Relaxed structures from a DFT study of interstitial Mn in PbS (Fm-3m)

They can include metastable forms and reference structures, such as a clean host or a free molecule. Learned potentials proposed many of the starting structures, and made any amorphous part.

A periodic cell (MnPb27S27, charge +3, atomic moments summing to 3.8 μB), relaxed in r2SCAN+rVV10:
55
Lattice="8.9129 0 -8.9129 0 8.9129 -8.9129 8.9129 8.9129 0" pbc="T T T"
S 8.902 8.903 -14.848
S 11.933 12.041 -14.805
S 14.741 14.765 -14.74
Mn 13.358 13.319 -13.343
S 11.976 14.787 -11.974
S 8.998 5.933 -11.893
S 11.891 8.817 -11.885
Pb 8.914 8.906 -11.893
S 5.955 9.009 -11.866
S 8.868 11.9 -11.875
S 14.815 12.042 -11.917
Pb 8.925 14.869 -11.87
Pb 6.178 6.17 -11.664
Pb 11.649 11.615 -11.664
S 11.906 5.928 -9
S 5.95 11.901 -8.956
S 8.916 2.983 -8.909
Pb 8.914 5.938 -8.912
S 2.979 8.9 -8.921
Pb 5.936 8.906 -8.916
S 8.916 8.906 -8.91
Pb 11.886 8.905 -8.923
S 14.857 8.908 -8.896
Pb 8.912 11.879 -8.915
S 11.888 11.896 -8.871
Pb 14.863 11.854 -8.896
S 8.924 14.847 -8.913
Pb 5.961 14.87 -8.912
Pb 11.869 14.865 -8.926
S 5.943 5.933 -8.829
Pb 11.666 6.162 -6.175
Pb 6.155 11.632 -6.164
S 5.954 2.942 -5.95
Pb 8.886 2.939 -5.961
S 2.917 6.001 -5.986
Pb 2.948 8.905 -5.971
S 11.874 9.01 -5.953
Pb 8.916 14.869 -5.967
Pb 2.976 2.967 -5.942
Pb 5.918 5.912 -5.927
S 8.824 5.932 -5.93
S 5.939 8.808 -5.933
Pb 8.909 8.906 -5.942
Pb 14.851 8.914 -5.944
S 8.957 11.9 -5.941
Pb 0.02 2.945 -2.965
S 2.962 2.957 -2.959
Pb 5.927 2.965 -2.993
Pb 2.994 5.919 -3
Pb 5.96 8.912 -2.959
S 8.926 8.905 -2.971
Pb 11.887 8.912 -2.98
S 5.988 6 -2.917
Pb 2.951 2.94 -0.032
Pb 8.911 8.908 -0.004

A periodic cell (MnPb27S27, charge +1), relaxed in r2SCAN+rVV10 with forces of up to 0.11 eV/Å left:
55
Lattice="8.9129 0 -8.9129 0 8.9129 -8.9129 8.9129 8.9129 0" pbc="T T T"
Pb 14.843 17.749 -14.864
S 8.928 8.884 -14.849
S 12.071 12.058 -14.748
S 14.635 14.605 -14.643
Mn 13.03 13.638 -13.057
S 14.726 12.095 -12.076
S 9.077 5.942 -11.926
Pb 8.901 8.901 -11.908
S 11.942 8.872 -11.914
S 5.987 9.021 -11.902
S 8.873 11.882 -11.894
S 11.925 15.027 -11.863
Pb 6.16 6.047 -11.689
Pb 11.71 11.652 -11.737
S 11.975 5.939 -9.024
S 5.96 11.859 -9.039
S 8.99 14.816 -8.955
S 8.943 2.964 -8.933
Pb 2.956 5.92 -8.866
Pb 8.891 5.924 -8.909
S 3.004 8.897 -8.937
Pb 5.953 8.904 -8.898
S 8.937 8.88 -8.918
Pb 11.898 8.896 -8.921
S 14.869 8.888 -8.918
Pb 14.878 11.832 -8.913
Pb 2.992 11.881 -8.903
Pb 8.905 11.851 -8.915
S 11.906 11.87 -8.89
Pb 5.953 14.838 -8.893
S 5.99 5.904 -8.796
Pb 11.644 6.033 -6.171
S 6.047 2.783 -6.052
Pb 8.895 2.92 -5.977
S 8.787 5.907 -5.955
S 2.838 6.049 -5.997
Pb 2.97 8.93 -5.968
Pb 8.873 8.9 -5.969
S 11.903 8.985 -5.97
Pb 6.011 11.803 -6.012
S 9.042 11.857 -5.953
Pb 11.883 11.89 -5.963
Pb 8.884 14.832 -5.961
Pb 5.909 5.888 -5.926
S 5.939 8.733 -5.937
Pb 2.963 0.085 -2.983
Pb 5.949 2.987 -2.982
Pb 3.006 5.927 -3.009
Pb 8.863 5.926 -2.984
Pb 5.959 8.933 -2.979
S 8.968 8.906 -2.989
Pb 8.902 11.884 -2.995
S 2.926 2.995 -2.938
S 6.045 6.079 -2.83
Pb 8.921 8.901 -0.021

A periodic cell (MnPb27S27, charge +1, atomic moments summing to 4.1 μB), relaxed in r2SCAN+rVV10 with forces of up to 0.13 eV/Å left:
55
Lattice="8.9129 0 -8.9129 0 8.9129 -8.9129 8.9129 8.9129 0" pbc="T T T"
S 8.915 8.912 -14.849
S 11.972 12.016 -14.767
S 14.804 14.758 -14.774
Mn 13.365 13.449 -13.34
S 14.788 12.013 -11.953
S 9.018 5.931 -11.902
S 11.886 8.832 -11.874
Pb 8.907 8.901 -11.902
S 5.958 9.021 -11.871
S 8.855 11.863 -11.883
S 11.959 14.784 -11.925
Pb 11.656 11.649 -11.668
Pb 6.21 6.181 -11.614
S 11.896 5.935 -8.994
S 5.955 11.86 -8.973
S 8.907 2.977 -8.906
Pb 8.907 5.942 -8.924
S 2.985 8.913 -8.908
Pb 5.925 8.9 -8.919
S 8.922 8.93 -8.9
Pb 11.879 8.899 -8.932
S 14.868 8.914 -8.902
Pb 8.912 11.881 -8.924
S 11.884 11.863 -8.851
Pb 14.852 11.871 -8.905
Pb 11.873 14.849 -8.912
S 8.915 14.853 -8.912
S 5.934 5.927 -8.808
Pb 11.616 6.165 -6.209
Pb 6.151 11.663 -6.158
S 5.983 2.899 -5.972
Pb 8.892 2.954 -5.954
S 2.934 6.01 -5.976
Pb 2.953 8.898 -5.962
S 11.88 9.013 -5.951
S 8.982 11.86 -5.951
Pb 8.916 14.855 -5.954
Pb 2.991 2.994 -5.93
Pb 5.911 5.91 -5.919
S 8.83 5.927 -5.939
S 5.954 8.821 -5.943
Pb 8.896 8.896 -5.949
Pb 14.837 8.897 -5.947
Pb 0.009 2.958 -2.966
Pb 5.917 2.994 -2.998
Pb 2.994 5.911 -3.001
Pb 8.903 5.941 -2.969
Pb 5.935 8.906 -2.975
S 8.921 8.912 -2.966
Pb 11.878 8.897 -2.991
S 2.944 2.912 -2.938
S 5.996 6.015 -2.919
Pb 2.956 2.955 -0.023
Pb 5.943 5.945 -0.011
Pb 8.907 8.903 -0.016

A periodic cell (MnPb27S27, charge +2, atomic moments summing to 4.5 μB), relaxed in r2SCAN+rVV10:
55
Lattice="8.9129 0 -8.9129 0 8.9129 -8.9129 8.9129 8.9129 0" pbc="T T T"
Pb 14.854 17.813 -14.862
S 8.909 8.908 -14.848
S 11.96 12.016 -14.783
S 14.784 14.756 -14.778
Mn 13.374 13.376 -13.363
S 11.963 14.757 -11.953
S 8.989 5.937 -11.884
S 11.892 8.815 -11.885
Pb 8.917 8.908 -11.893
S 5.956 9.022 -11.87
S 8.856 11.885 -11.878
S 14.793 12.014 -11.945
Pb 11.877 17.813 -11.885
Pb 11.659 11.642 -11.672
Pb 6.18 6.176 -11.648
S 11.885 5.936 -8.983
S 5.949 11.883 -8.968
S 8.913 2.978 -8.913
Pb 8.912 5.932 -8.913
S 2.979 8.907 -8.918
Pb 5.933 8.907 -8.909
S 8.916 8.909 -8.911
Pb 11.882 8.906 -8.923
S 14.858 8.909 -8.903
Pb 8.909 11.877 -8.917
S 11.881 11.882 -8.855
Pb 14.857 11.868 -8.906
S 8.914 14.85 -8.914
Pb 11.87 14.858 -8.914
S 5.943 5.937 -8.839
Pb 11.65 6.163 -6.175
Pb 6.155 11.643 -6.166
S 5.976 2.912 -5.967
Pb 8.894 2.95 -5.956
S 2.929 6.021 -5.983
Pb 2.95 8.902 -5.964
Pb 8.914 14.859 -5.957
Pb 2.982 2.992 -5.932
Pb 5.917 5.911 -5.922
S 8.841 5.935 -5.942
S 5.941 8.814 -5.936
Pb 8.903 8.905 -5.944
S 11.878 9.021 -5.949
S 8.974 11.883 -5.945
Pb 5.92 2.997 -2.993
Pb 2.994 5.91 -2.997
Pb 8.91 5.95 -2.959
Pb 5.954 8.908 -2.961
S 8.923 8.91 -2.97
Pb 8.921 11.866 -2.969
S 2.945 2.913 -2.94
S 5.991 6.021 -2.925
Pb 2.958 2.95 -0.019
Pb 5.954 5.949 -0.004
Pb 8.911 8.909 -0.003

A periodic cell (MnPb27S27, charge +1, atomic moments summing to 4 μB), relaxed in r2SCAN+rVV10 with forces of up to 0.11 eV/Å left:
55
Lattice="8.9129 0 -8.9129 0 8.9129 -8.9129 8.9129 8.9129 0" pbc="T T T"
S 11.828 11.98 -14.918
S 8.944 8.856 -14.837
Pb 14.822 11.851 -14.84
S 14.929 14.843 -14.78
Pb 8.791 11.706 -14.702
Pb 12.086 14.963 -14.658
S 9.067 5.903 -12.092
Pb 8.898 8.909 -11.956
S 5.966 8.931 -11.865
S 11.902 8.906 -11.859
S 8.926 11.847 -11.856
Pb 11.9 11.852 -11.922
S 14.879 11.895 -11.865
Pb 14.842 14.856 -11.897
S 11.96 14.845 -11.818
Pb 8.438 6.281 -9.388
Pb 3.132 11.701 -9.044
S 8.851 14.937 -8.985
S 8.931 3.088 -8.9
S 11.859 5.901 -8.87
S 2.995 8.853 -8.888
Pb 5.878 8.903 -8.931
Pb 11.849 8.872 -8.929
S 14.877 8.908 -8.891
S 8.943 9.042 -8.89
S 5.976 11.844 -8.9
S 11.886 11.821 -8.916
Pb 8.913 11.891 -8.918
Pb 14.821 11.861 -8.909
Pb 11.819 14.807 -8.907
S 5.737 5.902 -8.766
Mn 10.111 4.805 -7.722
S 8.967 5.898 -5.968
Pb 8.9 8.87 -5.981
Pb 14.835 8.903 -5.964
Pb 11.87 11.882 -5.958
Pb 8.924 14.808 -6.015
S 5.931 2.941 -5.92
Pb 5.923 5.917 -5.933
S 3.023 5.974 -5.897
Pb 2.969 8.918 -5.95
S 5.973 8.911 -5.928
S 11.924 8.959 -5.906
S 8.912 11.82 -5.946
S 2.995 2.94 -2.988
Pb 5.93 2.951 -2.984
Pb 2.99 5.911 -2.995
Pb 8.885 5.931 -2.998
Pb 5.924 8.899 -2.994
S 8.938 8.905 -2.952
Pb 11.863 8.908 -2.994
Pb 8.923 11.853 -3.009
S 6.01 5.94 -2.91
Pb 5.921 5.929 -0.031
Pb 8.876 8.92 -0.043

A periodic cell (MnPb27S27, charge +1, atomic moments summing to 3.9 μB), relaxed in r2SCAN+rVV10:
55
Lattice="8.9129 0 -8.9129 0 8.9129 -8.9129 8.9129 8.9129 0" pbc="T T T"
Mn 16.829 15.834 -15.868
S 8.923 8.798 -14.874
S 11.874 11.873 -14.891
S 14.913 14.874 -14.934
Pb 8.996 11.864 -14.802
Pb 11.934 14.853 -14.812
S 11.84 14.822 -11.958
Pb 5.964 5.967 -11.864
Pb 3.029 8.923 -11.857
S 5.919 8.932 -11.935
S 11.86 8.871 -11.937
Pb 6.009 11.89 -11.855
S 8.907 11.866 -11.922
Pb 11.949 11.879 -11.85
S 14.848 11.878 -11.94
Pb 8.99 14.847 -11.865
Pb 8.964 2.936 -11.776
Pb 8.949 8.918 -11.832
Pb 14.881 8.95 -11.849
S 8.767 5.971 -11.647
S 11.833 5.947 -9
S 5.899 5.952 -8.987
S 2.951 8.936 -8.966
S 14.835 8.909 -8.967
S 5.909 11.891 -8.976
S 11.856 11.882 -8.95
Pb 5.971 2.978 -8.916
S 8.884 3.012 -8.945
Pb 3.022 5.97 -8.919
Pb 6 8.929 -8.887
S 8.893 8.957 -8.926
Pb 11.95 8.953 -8.919
Pb 3.033 11.892 -8.88
Pb 8.959 11.898 -8.866
S 8.855 14.886 -8.881
Pb 8.941 5.976 -8.834
S 3.238 5.977 -6.116
S 5.938 3.007 -6.001
S 11.885 8.927 -5.99
S 5.959 8.951 -5.994
S 8.881 11.697 -6
Pb 5.864 0.149 -5.87
Pb 3.11 2.939 -5.925
S 9.016 5.842 -5.867
Pb 6.05 5.976 -5.947
Pb 3.054 8.915 -5.941
Pb 8.976 8.873 -5.911
Pb 6.022 11.896 -5.928
Pb 0.627 5.441 -5.35
S 5.885 5.944 -3.051
S 2.966 2.923 -3.006
S 8.893 8.919 -2.998
Pb 3.053 5.934 -2.921
Pb 5.818 5.916 -0.154
Pb 0.104 0.145 -0.101

A periodic cell (MnPb27S27, charge +1, atomic moments summing to 3.9 μB), relaxed in r2SCAN+rVV10 with forces of up to 0.12 eV/Å left:
55
Lattice="8.9129 0 -8.9129 0 8.9129 -8.9129 8.9129 8.9129 0" pbc="T T T"
Pb 11.891 11.911 -17.779
S 8.898 8.899 -14.866
Pb 8.96 11.912 -14.853
S 11.834 11.906 -14.901
S 14.857 14.854 -14.879
Pb 8.92 5.972 -14.79
Pb 14.864 11.869 -14.823
Pb 11.893 14.873 -14.838
Pb 14.838 17.805 -14.842
Pb 9 8.766 -12.021
S 8.892 5.914 -11.887
S 5.945 8.932 -11.882
S 11.874 8.894 -11.899
Pb 11.918 11.874 -11.88
S 14.81 11.876 -11.926
S 11.862 14.862 -11.874
Pb 14.835 14.852 -11.901
Pb 11.895 17.81 -11.898
Pb 8.909 2.949 -11.801
S 8.873 11.876 -11.849
Pb 8.908 14.865 -11.845
Mn 7.851 10.854 -10.005
S 5.992 11.845 -8.961
S 12.139 11.856 -9.039
Pb 8.92 0.061 -8.911
Pb 6.034 2.949 -8.919
S 5.939 5.897 -8.934
Pb 3.039 5.981 -8.904
Pb 8.957 5.958 -8.868
S 11.881 5.956 -8.912
S 2.958 8.907 -8.925
Pb 11.93 8.921 -8.92
S 14.857 8.864 -8.936
S 8.912 9.049 -8.908
Pb 5.978 14.856 -8.918
S 8.886 15.056 -8.937
S 9.002 3.083 -8.839
Pb 5.812 8.775 -8.822
Pb 9.469 12.353 -8.357
S 5.88 2.965 -6
S 5.92 8.888 -5.951
S 11.869 8.947 -5.958
Pb 3.012 2.993 -5.896
S 2.98 5.977 -5.937
Pb 5.957 5.953 -5.922
S 8.909 5.954 -5.945
Pb 2.99 8.917 -5.926
Pb 8.904 8.923 -5.89
S 8.778 11.852 -5.696
Pb 5.777 3.048 -3.134
S 2.916 2.969 -3.02
Pb 2.989 5.949 -2.959
S 5.915 5.955 -2.999
Pb 5.954 8.917 -2.962
S 8.893 8.882 -2.961

A periodic cell (MnPb64S64, charge +1, atomic moments summing to 4.1 μB), relaxed in r2SCAN+rVV10:
129
Lattice="-11.8838 0 11.8838 0 11.8838 11.8838 -11.8838 11.8838 0" pbc="T T T"
Pb -5.949 5.951 0
S -5.94 5.948 2.943
S -8.918 8.914 2.948
Pb -5.931 2.976 2.968
S -2.975 2.967 2.969
Pb -2.974 5.926 2.969
Pb -8.91 5.951 2.999
Pb -11.89 8.935 2.964
Pb -5.952 8.916 3.005
S -11.894 11.895 2.96
Pb -8.936 11.887 2.965
Pb -5.949 0.008 5.944
Pb -8.909 3.008 5.946
S -5.94 2.955 5.939
Pb -2.973 2.973 5.924
Pb -5.935 5.934 5.932
S -2.941 5.946 5.938
Pb -0.004 5.949 5.943
Pb -11.856 5.951 5.944
S -11.907 8.914 5.936
Pb -8.931 8.933 5.923
Pb -3.007 8.915 5.949
S -14.865 11.876 5.946
Pb -11.89 11.888 5.918
S -8.913 11.921 5.941
Pb -5.95 11.858 5.944
S -11.873 14.867 5.94
S -8.887 5.98 5.967
Pb -14.854 8.911 5.952
S -5.968 8.892 5.971
Pb -8.911 0.008 8.906
Pb -11.887 2.976 8.923
S -8.916 2.955 8.915
Pb -5.952 3.01 8.903
S -11.912 5.948 8.913
Pb -8.924 5.932 8.919
Pb -14.855 5.951 8.905
S -5.965 5.979 8.889
Pb -3.004 5.953 8.905
S -14.784 8.932 8.934
Pb -11.849 8.916 8.902
S -8.883 8.893 8.886
Pb -5.927 8.933 8.926
S -2.943 8.916 8.918
Pb -14.806 11.942 8.912
S -11.88 11.885 8.897
Pb -8.91 11.856 8.904
S -5.944 11.921 8.91
Pb -2.971 11.889 8.927
S -17.815 11.959 8.924
Pb -11.936 14.812 8.909
S -8.929 14.795 8.927
S -14.863 14.866 8.908
S -11.953 17.818 8.931
Pb -9.15 17.59 9.147
Pb -17.578 9.165 9.16
Pb -8.906 8.914 11.847
Pb -14.856 2.978 11.882
S -11.884 2.968 11.879
Pb -8.93 2.973 11.881
Pb -11.886 5.926 11.88
S -8.917 5.946 11.913
S -14.868 5.955 11.87
Pb -5.95 5.953 11.851
Pb -20.787 8.911 11.885
Pb -14.801 8.917 11.937
S -11.871 8.905 11.872
S -5.936 8.916 11.911
Pb -2.966 8.933 11.888
S -20.793 11.876 11.873
Pb -17.826 11.942 11.933
S -14.851 11.896 11.888
Pb -11.892 11.895 11.883
S -8.906 11.882 11.876
Pb -5.927 11.889 11.883
S -2.969 11.893 11.885
S -11.887 14.85 11.882
Pb -8.916 14.811 11.931
S -17.83 14.866 11.875
Pb -14.849 14.854 11.89
S -5.944 14.87 11.872
S -14.866 17.841 11.872
Pb -11.935 17.825 11.931
S -11.865 20.791 11.865
S -17.803 8.932 11.955
S -8.933 17.818 11.952
Pb -11.889 2.979 14.849
Pb -8.911 5.949 14.85
Pb -11.939 8.919 14.8
S -8.934 8.929 14.783
Pb -14.856 11.895 14.847
S -11.896 11.898 14.841
Pb -8.921 11.939 14.802
Pb -17.828 14.813 14.803
Pb -11.896 14.856 14.842
S -17.807 17.817 14.785
Pb -14.808 17.825 14.803
S -11.873 5.958 14.864
S -14.866 8.905 14.866
Pb -5.952 8.914 14.851
S -17.841 11.884 14.858
S -5.954 11.877 14.861
Pb -2.978 11.886 14.854
S -14.856 14.849 14.851
S -20.798 14.868 14.865
S -8.912 14.865 14.862
S -11.875 17.844 14.862
S -14.873 20.791 14.872
Pb -9.161 9.163 17.577
Pb -17.591 17.591 17.589
S -11.955 8.928 17.804
S -14.862 11.882 17.832
Pb -11.936 11.939 17.817
S -8.924 11.962 17.814
S -17.812 14.795 17.809
Pb -14.808 14.813 17.822
Pb -20.793 14.86 17.829
S -11.876 14.864 17.826
S -14.786 17.819 17.805
S -20.713 17.914 17.909
S -17.897 20.735 17.904
Mn -19.314 19.341 19.309
S -17.909 17.914 20.713
S -20.718 20.736 20.725
Pb -11.888 8.914 20.786
S -11.877 11.878 20.784
Pb -17.833 14.862 20.789
S -14.866 14.87 20.793
Pb -11.883 11.886 23.76

A periodic cell (MnPb64S64, charge +2, atomic moments summing to 4.5 μB), relaxed in r2SCAN+rVV10:
129
Lattice="-11.8838 0 11.8838 0 11.8838 11.8838 -11.8838 11.8838 0" pbc="T T T"
Pb -5.945 5.944 0.002
Pb -8.911 8.909 0.002
S -5.939 5.938 2.944
S -8.919 8.917 2.943
Pb -5.929 2.966 2.965
S -2.974 2.972 2.969
Pb -0.002 2.972 2.97
Pb -8.912 5.947 2.997
Pb -2.97 5.927 2.966
Pb -11.891 8.928 2.964
Pb -5.951 8.907 2.997
S -11.886 11.884 2.968
Pb -8.931 11.889 2.961
S -5.942 2.946 5.937
Pb -8.91 2.999 5.945
Pb -2.969 2.966 5.924
Pb -11.858 5.947 5.943
Pb -5.936 5.931 5.931
S -2.947 5.939 5.935
Pb -0.007 5.945 5.941
Pb -14.854 8.909 5.944
S -11.912 8.917 5.936
Pb -8.923 8.921 5.932
Pb -3.001 8.907 5.946
S -14.87 11.871 5.942
Pb -11.894 11.888 5.924
S -8.918 11.909 5.936
Pb -5.952 11.853 5.947
S -11.874 14.868 5.941
Pb -8.911 14.852 5.944
S -8.89 5.965 5.965
S -5.968 8.89 5.964
S -8.918 2.946 8.913
Pb -11.891 2.966 8.926
Pb -5.95 3 8.905
Pb -14.852 5.944 8.91
S -11.911 5.938 8.916
Pb -8.924 5.931 8.918
Pb -3.001 5.947 8.907
S -5.969 5.966 8.886
S -14.79 8.929 8.928
Pb -11.859 8.907 8.904
S -8.891 8.89 8.887
Pb -5.937 8.922 8.918
S -2.946 8.917 8.915
Pb -0.006 8.909 8.907
Pb -14.809 11.928 8.909
S -11.878 11.876 8.906
Pb -8.908 11.853 8.903
S -5.94 11.91 8.915
Pb -2.966 11.889 8.926
S -17.811 11.951 8.928
Pb -11.932 14.808 8.909
S -8.93 14.788 8.926
S -14.863 14.862 8.906
Pb -5.948 14.852 8.907
S -11.951 17.81 8.928
Pb -17.59 9.151 9.15
Pb -9.151 17.586 9.148
S -11.886 2.971 11.881
Pb -8.931 2.966 11.886
S -14.871 5.944 11.868
Pb -11.889 5.927 11.885
S -8.92 5.939 11.908
Pb -5.948 5.947 11.853
S -17.811 8.929 11.949
Pb -14.81 8.91 11.929
S -11.878 8.907 11.874
Pb -8.91 8.907 11.854
S -5.94 8.917 11.909
Pb -2.968 8.928 11.887
S -20.797 11.871 11.868
Pb -17.83 11.928 11.93
S -14.855 11.885 11.884
Pb -11.892 11.89 11.888
S -8.91 11.877 11.875
Pb -5.929 11.888 11.889
S -2.973 11.884 11.882
Pb -0.001 11.883 11.88
Pb -14.851 14.847 11.888
Pb -8.913 14.808 11.928
S -17.833 14.862 11.875
S -11.887 14.853 11.883
S -5.946 14.868 11.87
Pb -2.975 14.856 11.88
S -14.865 17.831 11.874
Pb -11.93 17.828 11.926
S -8.931 17.81 11.948
S -11.873 20.795 11.869
Pb -8.914 5.945 14.848
Pb -11.932 8.91 14.806
S -8.932 8.93 14.786
Pb -5.948 8.91 14.85
Pb -14.851 11.89 14.846
Pb -8.914 11.929 14.805
Pb -17.83 14.808 14.807
Pb -11.892 14.848 14.847
S -17.81 17.809 14.787
Pb -14.813 17.828 14.809
S -11.871 5.944 14.868
S -14.865 8.908 14.861
S -17.833 11.875 14.861
S -11.888 11.885 14.851
S -5.946 11.871 14.867
Pb -2.975 11.883 14.854
S -20.798 14.868 14.865
S -14.856 14.853 14.852
S -8.91 14.863 14.859
S -11.876 17.831 14.862
S -14.87 20.795 14.866
Pb -9.152 9.149 17.587
Pb -17.591 17.586 17.587
S -11.953 8.93 17.807
S -14.864 11.877 17.829
Pb -11.934 11.929 17.825
Pb -5.951 11.884 17.83
S -8.931 11.951 17.808
S -17.812 14.788 17.809
Pb -14.81 14.808 17.826
S -11.879 14.863 17.829
S -14.79 17.81 17.808
S -20.718 17.909 17.905
S -17.908 20.719 17.905
Mn -19.311 19.312 19.312
S -17.905 17.907 20.718
S -20.717 20.719 20.715
S -11.872 11.871 20.793
Pb -8.909 11.885 20.788
S -14.869 14.868 20.793

A periodic cell (MnPb27S27, charge +2, net moment 5 μB), relaxed in HSE06:
55
Lattice="8.9129 0 -8.9129 0 8.9129 -8.9129 8.9129 8.9129 0" pbc="T T T"
S 8.912 8.908 -14.85
S 11.951 12.006 -14.792
S 14.798 14.767 -14.791
Mn 13.377 13.382 -13.361
S 8.972 5.947 -11.877
S 11.881 8.832 -11.873
Pb 8.915 8.909 -11.891
S 5.966 9.002 -11.86
S 8.872 11.876 -11.869
S 14.804 12.002 -11.933
S 11.95 14.768 -11.939
Pb 8.909 14.865 -11.868
Pb 11.653 11.645 -11.666
Pb 6.183 6.174 -11.645
S 11.88 5.945 -8.966
S 5.958 11.875 -8.953
S 8.915 2.974 -8.911
S 5.95 5.947 -8.857
Pb 8.912 5.93 -8.913
S 2.977 8.907 -8.915
Pb 5.934 8.909 -8.911
S 8.917 8.906 -8.91
Pb 11.878 8.906 -8.923
S 14.86 8.909 -8.904
Pb 8.909 11.872 -8.918
S 11.875 11.874 -8.871
Pb 14.859 11.867 -8.91
Pb 5.958 14.864 -8.917
S 8.915 14.853 -8.913
Pb 11.866 14.862 -8.915
Pb 11.646 6.162 -6.18
Pb 6.161 11.646 -6.172
S 5.962 2.921 -5.954
Pb 8.896 2.95 -5.958
S 2.945 6.007 -5.967
Pb 2.95 8.9 -5.963
Pb 14.857 8.904 -5.953
S 11.869 8.999 -5.958
S 8.957 11.875 -5.952
Pb 8.912 14.862 -5.961
Pb 2.977 2.978 -5.935
Pb 5.922 5.922 -5.928
S 8.859 5.946 -5.946
S 5.953 8.832 -5.946
Pb 8.903 8.905 -5.949
S 2.959 2.922 -2.954
Pb 5.922 2.982 -2.992
Pb 2.986 5.922 -2.992
Pb 5.953 8.906 -2.961
S 8.922 8.909 -2.967
Pb 11.873 8.904 -2.97
Pb 8.917 11.865 -2.967
S 5.972 6.007 -2.943
Pb 2.955 2.95 -0.017
Pb 8.91 8.912 -0.003

A periodic cell (MnPb27S27, charge +1, net moment 4 μB), relaxed in HSE06:
55
Lattice="8.9129 0 -8.9129 0 8.9129 -8.9129 8.9129 8.9129 0" pbc="T T T"
Pb 14.841 17.795 -14.866
S 8.918 8.913 -14.845
S 11.961 12.009 -14.779
S 14.819 14.775 -14.79
Mn 13.376 13.452 -13.349
S 9.003 5.938 -11.894
S 11.884 8.848 -11.868
Pb 8.909 8.905 -11.9
S 5.963 9.009 -11.863
S 8.869 11.856 -11.873
S 14.8 12.005 -11.938
S 11.95 14.792 -11.915
Pb 11.873 17.794 -11.9
Pb 11.658 11.66 -11.673
Pb 6.218 6.174 -11.611
S 11.89 5.941 -8.978
S 5.954 11.856 -8.957
S 8.917 2.979 -8.914
Pb 8.905 5.943 -8.919
S 2.983 8.916 -8.909
Pb 5.927 8.906 -8.914
S 8.923 8.928 -8.904
Pb 11.871 8.902 -8.929
S 14.866 8.913 -8.904
Pb 8.908 11.879 -8.919
S 11.877 11.857 -8.864
Pb 14.86 11.869 -8.912
S 8.916 14.858 -8.914
Pb 11.867 14.854 -8.924
S 5.935 5.937 -8.825
Pb 11.617 6.152 -6.212
Pb 6.147 11.672 -6.159
S 5.969 2.899 -5.957
Pb 8.895 2.953 -5.962
S 2.945 6.004 -5.966
Pb 2.947 8.894 -5.969
Pb 8.895 8.9 -5.956
S 11.875 9.001 -5.952
S 8.964 11.855 -5.951
Pb 8.904 14.855 -5.96
Pb 2.979 2.983 -5.937
Pb 5.912 5.914 -5.921
S 8.846 5.937 -5.94
S 5.958 8.842 -5.943
Pb 5.922 2.988 -2.993
Pb 2.993 5.912 -3.002
Pb 8.91 5.946 -2.963
Pb 5.946 8.9 -2.97
S 8.925 8.915 -2.963
Pb 8.914 11.869 -2.967
S 2.959 2.911 -2.948
S 5.986 6.006 -2.929
Pb 2.953 2.953 -0.019
Pb 5.952 5.947 -0.004
Pb 8.902 8.901 -0.014

A periodic cell (MnPb27S27, charge +2, net moment 5 μB), relaxed in DD-RSH-CAM:
55
Lattice="8.9129 0 -8.9129 0 8.9129 -8.9129 8.9129 8.9129 0" pbc="T T T"
Pb 14.868 14.863 -17.817
S 8.911 8.908 -14.851
Pb 14.851 17.805 -14.865
S 11.931 11.986 -14.811
S 14.818 14.784 -14.811
Mn 13.377 13.386 -13.361
S 8.968 5.948 -11.875
S 11.882 8.835 -11.872
Pb 8.914 8.909 -11.886
Pb 14.866 8.918 -11.874
S 5.966 8.996 -11.86
S 8.877 11.874 -11.87
S 14.822 11.981 -11.915
S 11.929 14.785 -11.92
Pb 8.922 14.863 -11.87
Pb 11.874 17.805 -11.889
Pb 11.645 11.639 -11.661
Pb 6.193 6.184 -11.634
S 11.88 5.947 -8.962
S 8.916 2.972 -8.91
S 5.952 5.948 -8.86
Pb 8.913 5.936 -8.913
S 2.976 8.907 -8.916
Pb 5.94 8.909 -8.912
S 8.918 8.907 -8.909
Pb 11.874 8.905 -8.92
S 14.861 8.908 -8.904
S 5.957 11.873 -8.948
Pb 8.909 11.87 -8.918
S 11.877 11.871 -8.877
Pb 14.858 11.868 -8.924
S 8.915 14.854 -8.912
Pb 11.866 14.858 -8.93
Pb 11.636 6.17 -6.19
Pb 6.166 11.64 -6.18
Pb 8.911 2.954 -5.958
S 2.954 6 -5.958
Pb 2.952 8.915 -5.961
Pb 8.906 8.904 -5.952
S 11.869 8.992 -5.959
Pb 8.897 14.859 -5.961
S 5.957 2.929 -5.947
Pb 2.992 2.987 -5.921
Pb 5.909 5.913 -5.913
S 8.863 5.947 -5.947
S 5.954 8.834 -5.945
S 8.952 11.873 -5.95
S 2.966 2.929 -2.958
Pb 5.908 2.995 -3.006
Pb 3 5.913 -3.005
S 5.965 6.001 -2.951
S 8.922 8.908 -2.966
Pb 8.903 11.867 -2.968
Pb 2.956 2.955 -0.003
Pb 8.908 8.91 -0.005
